Simulation summary

According to HSE06, CaBeO2 in P3121 has a cell volume per atom of 10 Å³ per atom. According to r²SCAN, ZrPtZn in Cmcm, #63 has a cell volume per atom of 17 Å³ per atom. At the r2SCAN+rVV10 level, FeSn2(CN)6 in P-3, #147 shows a cell volume per atom of 15 Å³ per atom. According to r2SCAN+U, CeAgP4O12 in P21/c, #14 has a cell volume per atom of 13 Å³ per atom. According to r2SCAN+D4, zinc-blende AlAs in F-43m, #216 has a cell volume per atom of 23 Å³ per atom. Experimentally, it has a volume of 22.67 Å³/atom (diffraction). According to r²SCAN, In2SiSe in I-42d, #122 has a cell volume per atom of 29 Å³ per atom. According to r²SCAN, CdZn4O5 in I-4m2 has a cell volume per atom of 13 Å³ per atom.